As measured, Cr3Ir (Pm-3n) has a band gap of 0 eV (a metal, no gap). Within LDA, Cr3Ir (Pm-3m, #221) is found to have a calculated bandgap energy of 0.00 eV.
Within PBEsol, CePd2Al3In5 (Cm, #8) (+3% biaxial strain in the (100) plane, other dimensions held) is found to have a calculated bandgap energy of 0.00 eV.
Within HSE06, calcium hydride fluoride (P4/nmm, #129) is found to have a calculated bandgap energy of 3.82 eV.
B8P6SbAs (Amm2, #38) (-2.4% uniaxial strain along [001]) was studied in r²SCAN, where its calculated bandgap energy equals 0.93 eV.
In the lab, unstrained In2Te3 (α, cubic, F-43m) shows a band gap of 1.02 eV. diindium tritelluride (Cmc21, #36) (-0.5% biaxial strain in the (001) plane) was studied in HSE06+D3, where its calculated bandgap energy equals 0.79 eV.
NbW2Mo4 (C2/m, #12) (at 8 GPa) was studied in PBEsol, where its calculated bandgap energy equals 0.00 eV.
lanthanum tantalate (I41/a, #88) was studied in PBEsol, where its calculated bandgap energy equals 4.56 eV.
Zr3Ni4Ge2Si2 (Immm) (+2% biaxial strain in the (010) plane) was studied in PBEsol, where its calculated bandgap energy equals 0.00 eV.
Within r²SCAN, Mo2W2PdPt7 (Pmm2, #25) (-1.5% biaxial strain in the (001) plane) is found to have a calculated bandgap energy of 0.00 eV.
Within HSE06, Nb3VO10 (P1, #1) is found to have a calculated bandgap energy of 3.41 eV.
Within HSE06+D3, α-CF4 (C2/c) (at 8 GPa) (remark: doubtful: two programs disagree under rVV10) is found to have a calculated bandgap energy of 12.97 eV.
chromium diarsenide (P63/mmc, #194) was studied in mBEEF, where its calculated bandgap energy equals 0.00 eV.
Within HSE06, Cu6NbVTe8 (P-4m2, #115) is found to have a calculated bandgap energy of 1.43 eV.
In the lab, MgGeO3 (Pbca) shows an optical gap of 5.68 eV (polycrystal, 295 K, diffuse reflectance). Within r²SCAN+D3(BJ), MgGeO3 (P4mm) is found to have a calculated bandgap energy of 2.20 eV.
Within HSE12, CaYPTe (R3m, #160) is found to have a calculated bandgap energy of 1.26 eV.
Cs4Ag2PBi (Amm2) was studied in DD-RSH-CAM, where its calculated bandgap energy equals 1.67 eV.